Simulation summary

monoclinic Mo3O12W [Pm, No. 6] (-1.5% biaxial strain in the (001) plane) was studied in PBE, where its mh* (harmonic average over directions) equals 1.720 m_e.
TiNbC2 [R-3m] was studied in SevenNet-0 (machine-learned potential), where its volume equals 11 Å³/atom.
Within MACE-MPA-0 (machine-learned potential), perovskite yttrium scandate (+1.5% biaxial strain in the (001) plane) is found to have a volume of 13 Å³/atom.
Within r²SCAN, Sn3SeTe2 [C2/m] is found to have a density ρ of 6.247 g/cm3, a mean NN distance of 3.073 Å, a lattice constant a of 7.657 Å, a b lattice parameter of 13.29 Å, a c of 7.656 Å and a conventional unit-cell parameter β of 109.6 deg.
Within PBEsol, a free-standing 2D crystal of titanium diselenide is found to have a work function of 5.4 eV.
Within GLLB-SC, tetragonal BaHf2O6Pb [P4/mmm, No. 123] (+5.4% shear strain between [100] and [001]) is found to have a calculated bandgap energy of 6.0 eV.
orthorhombic CoFeNiPd [Pmmm, No. 47] was studied in vdW-DF-cx, where its net spin moment equals 1.4 μ_B/atom. When CoFeNiPd (alloy, Fm-3m) is measured, the saturation moment per atom is 1.453 μB (50 K, isothermal magnetization).
LaPrCl6 [P-6] was studied in PBEsol, where its max. atomic spin moment ms equals 1.914 Bohr magnetons.
Within r²SCAN, cubic CoF6Ti [Fm-3m, No. 225] (on the lattice of CoZrF6) (remark: doubtful: the run may have ended in a false, metastable or unconverged electronic or spin state) is found to have a density of states N(E) averaged over approximately EF ± 0.2 eV of 0.953 states/eV per atom.
Within PET-MAD-S 1.6 (machine-learned potential), cubic F6Na2TlW [Fm-3m, No. 225] is found to have a formation enthalpy of -2.1 eV per atom.
NaZnF3 [Pnma] (+1.5% biaxial strain in the (001) plane) was studied in HSE06@PBE, where its calculated smallest direct gap equals 6.316 eV.
tetragonal CaO6SrTi2 [I-42m, No. 121] was studied in PBEsol, where its calculated smallest direct gap equals 2.273 eV.